DFT results

- NiZnGa2 (space group P-3m1): MACE-MPA-0 (machine-learned potential) atomic volume 16.6 A^3/atom
- rhombohedral gallium scandium aluminum oxide GaScAl2O6 (space group R3, No. 146): SevenNet-0 (machine-learned potential) compression modulus 205 GPa
- monoclinic ordered MoS1.75Se0.25 (space group Cm, No. 8): GFN1-xTB (tight binding) (remark: doubtful: it relaxed to a cell whose proportions differ from the given one's by over 8%) shear modulus (VRH average) 23.40 GPa, modulus of elasticity (Hill average) 60.94 GPa, Poisson's ratio ν_H in the Hill approximation 0.302
- tetragonal PdGa5 intermetallic (space group I4/mcm, No. 140): GGA-PBEsol a 6.398 angstrom, length of lattice vector c 9.947 angstrom [measured: a = 6.448, c = 10.003 Å (Ga5Pd type)]
- monoclinic ordered In0.5Al0.5P0.25As0.75 (space group Cm, No. 8), (0 1 0) facet, 10.3-Å-thick slab: PBE0@PBE IP 5.91 eV
- ZrCo3B2 (space group P6/mmm): GGA-PBEsol density of electronic states g(E) within roughly 0.4 eV on either side of the Fermi level 0.568 states/eV per atom
- rhombohedral magnesium scandium aluminum oxide MgScAlO4 (space group R3m, No. 160), (11-20) facet, 4.9-Å-thick slab: GGA-PBE IP 5.43 eV
- rhombohedral GST-124 (space group R-3m, No. 166): GGA-PBEsol density of electronic states g(E) within roughly 0.4 eV on either side of the Fermi level 0.467 states/eV per atom
- Sn2GeSi5 (space group R3m), P substituting for Si (next to 4 Si), 1 in 20: r²SCAN density of electronic states g(E) within roughly 0.4 eV on either side of the Fermi level 0.117 states/eV per atom
- β-quartz germanium oxide: MACE-MPA-0 (machine-learned potential) atomic volume 16.8 A^3/atom [measured: GeO2 (P42/mnm): volume 9.26 Å³/atom (diffraction)]
- WC-type NbN (space group P-6m2), (11-20) surface, 8.9 Å film: PW91 density of electronic states g(E) within roughly 0.2 eV on either side of the Fermi level 0.573 states/eV per atom
- trigonal indium aluminum arsenide InAl5As6 (space group P-3m1, No. 164): LAK density of electronic states g(E) within roughly 0.4 eV on either side of the Fermi level 0.228 states/eV per atom
- β-ruthenium tetraphosphide, (0 0 1) facet, 18.6-Å-thick slab: r²SCAN specific surface energy 1.54 J/m²
- rhombohedral ordered In0.5Ga0.5Se (space group R3m, No. 160), two-dimensional structure, 1L: PBE0@PBE computed band-gap energy 3.01 eV
- trigonal magnesium zinc oxide MgZn5O6 (space group P-3m1, No. 164): GGA-PBEsol computed largest E_g near the Fermi energy 1.072 eV, computed E_gap (HOMO-LUMO) 1.072 eV
- r-boron nitride, two-dimensional structure, 1L: rev-vdW-DF2 reciprocal of the direction-averaged inverse hole effective mass 0.649 mₑ
- In4Al4AsP3Bi4 (space group Imm2): GGA-PBEsol E_mix (ref. InAlAsBi and InAlPBi, both Pmm2) 0.979 meV per atom
- Sc6In2CN (space group Fm-3m): r²SCAN ΔH_f -1.08 eV/atom
- trigonal ordered NbS0.5Se1.5 (space group P3m1, No. 156): PBE+D3(BJ) a 3.389 angstrom, length of lattice vector c 12.38 angstrom
- hexagonal cobalt germanide Co3Ge2 (space group P-6m2, No. 187), (11-20) facet, 7.8-Å-thick slab: GGA-PBE WF 4.80 eV
- tetragonal ordered SrHf0.5Zr0.5O3 (space group I4/m, No. 87), Y(Sr), substituted fraction x = 1/6: GGA-PBEsol substitution energy 1.44 eV
- fluorite-type Al2Cu, Sn(Al), substituted fraction x = 1/16: GGA-PBEsol density of electronic states g(E) within roughly 0.4 eV on either side of the Fermi level 0.277 states/eV per atom
- Bi5SbTe2Se7, two-dimensional structure: DFT-LDA (remark: doubtful: it includes the strain energy of another functional's geometry) ΔH_f -0.19 eV/atom
- monoclinic AlInGa4P4As2 (space group Cm, No. 8), (0 1 0) facet, 17.8-Å-thick slab: HSE06@PBE computed lowest direct band-gap energy E_dir 1.890 eV
- SiGe3N4O2 (space group P1): GGA-PBE atomic volume 13.7 A^3/atom
- cubic C4A3 (space group I-43m, No. 217), N(O) (4-fold site), substituted fraction x = 1/26: GGA-PBE a 8.903 angstrom, mean dopant–neighbour distance over the 4 closest atoms 2.445 angstrom, ΔV_atom/V_atom 0.993 %
- hexagonal trisodium antimonide: GGA-PBEsol computed band-gap energy 0.44 eV [measured: band gap 1.1 eV (α)]
- BiSb3Te6 (space group Cm): r²SCAN (remark: doubtful: the gap is so narrow that the bands may be crossed or inverted) computed lowest direct band-gap energy E_dir 0.128 eV [measured: BiSb3Te6 (alloy, R-3m): band gap 0.17 eV (FTIR absorption edge)]
- rhombohedral ordered AlP0.75As0.25 (space group R3m, No. 160): GGA-PBE aggregate shear-wave velocity V_S 4.120 km s⁻¹, θ_D from elastic constants 490.2 K
- trigonal gold yttrium sulfide AuYS2 (space group P3m1, No. 156), (11-20) facet, 8.8-Å-thick slab: revPBE IP 4.12 eV
- ZrNBr (space group Pmmn), sheet, 3 layers: r2SCAN+D3(BJ) mean nearest-neighbour (NN) spacing 2.346 angstrom, height difference Δz between the highest and lowest atoms 23.40 angstrom, average layer spacing d_avg 8.722 angstrom
- tetragonal strontium hydride bromide (space group P4/nmm, No. 129), S(Br), substituted fraction x = 1/16: r²SCAN net spin magnetisation per cell 1 μB, maximum spin magnetic moment on a single atom 0.603 μB